| crystal | space group | case | expt. | method | remark | highest Γ-point phonon frequency [cm⁻¹] |
|---|---|---|---|---|---|---|
| MgAuGa | F$\bar{4}$3m, #216 | - | - | DFT (PBEsol) | without LO-TO splitting | 240 |
| ZnSnBi2 | I-42d | +1.5% uniaxial strain along [001] | - | PET-OMat-S (machine-learned potential) | without LO-TO splitting | 160 |
| Cu2GaBS4 | I-4 | +4.5% uniaxial strain along [100] | - | DFT (PBEsol) | without LO-TO splitting | 608 |
| Ge$_{4}$S$_{2}$SeTe | Cm, #8 | - | - | DFT (PBEsol) | without LO-TO splitting | 256 |
| CdO | I4/m | +2.4% uniaxial strain along [100] | unstrained CdO (rocksalt, Fm-3m): highest zone-centre phonon = 262 cm⁻¹ (infrared measurements) | PET-OMAD-S (machine-learned potential) | without LO-TO splitting | 525 |
| PdPtAgGa | I4/mmm, #139 | under biaxial strain of -2% in the (001) plane | - | DFT (PBEsol) | without LO-TO splitting | 234 |
| AgCu2VSe4 | P-42m | - | - | PET-MAD-S 1.6 (machine-learned potential) | without LO-TO splitting | 331 |
| Zr$_{3}$Sc$_{3}$Ru$_{2}$Rh$_{4}$ | I4/mmm, #139 | - | - | DFT (PBEsol) | without LO-TO splitting | 289 |
| Nb$_{3}$Ru$_{4}$Ag | I4/mmm, #139 | - | - | DFT (PBEsol) | without LO-TO splitting | 254 |
| MgHgBeS$_{3}$ | Imm2, #44 | -4.5% equibiaxial strain in (001), other strain components zero | - | HSEsol+SOC | without LO-TO splitting | 605 |
| InGa3P4 | P3m1 | - | - | DFT (PBEsol) | without LO-TO splitting | 377 |
| NbCo$_{3}$Al$_{2}$ | P4/mmm, #123 | at a pressure of 10 GPa | - | HSEsol | without LO-TO splitting | 435 |
| CuYCl$_{4}$ | I$\bar{4}$, #82 | - | - | r2SCAN meta-GGA | without LO-TO splitting | 301 |
| Mn$_{2}$AlB$_{2}$ MAB phase | - | - | - | DFT (PBEsol) | without LO-TO splitting | 924 |
| TaNb2RuN4 | Pmm2 | - | - | DFT (PBEsol) | without LO-TO splitting | 655 |
| stannite-type Cu$_{2}$ZnGeSe$_{4}$ | - | uniaxial [100] strain of -3.6%, laterally clamped | - | PET-MAD-S 1.6 (machine-learned potential) | without LO-TO splitting | 263 |
| Mo$_{3}$Cr$_{5}$ | P4/mmm, #123 | - | - | DFT (PBEsol) | without LO-TO splitting | 308 |
| Pb$_{4}$SSe$_{2}$Te | R3m, #160 | at a pressure of 1.5 GPa | - | r2SCAN meta-GGA | without LO-TO splitting | 205 |
| double perovskite Ba$_{2}$ScNbO$_{6}$ | Fm$\bar{3}$m, #225 | - | - | DFT (PBEsol) | without LO-TO splitting | 792 |
| LaRh$_{2}$B$_{2}$O | I4/mmm, #139 | +1.5% shear, axes [110] and [001] | - | r2SCAN meta-GGA | without LO-TO splitting | 605 |
| La2PtCuC | P4/mmm | - | - | SevenNet-0 (machine-learned potential) | without LO-TO splitting | 137 |
| ordered Hf$_{0.75}$Ti$_{0.25}$Ir | Imm2, #44 | under biaxial strain of -0.5% in the (100) plane | - | MACE-MPA-0 (machine-learned potential) | without LO-TO splitting | 224 |
| Sc$_{2}$ZnPd | Fm$\bar{3}$m, #225 | - | - | DFT (PBEsol) | without LO-TO splitting | 230 |
| TaW$_{2}$B$_{6}$ | R$\bar{3}$m, #166 | - | - | DFT (PBEsol) | without LO-TO splitting | 899 |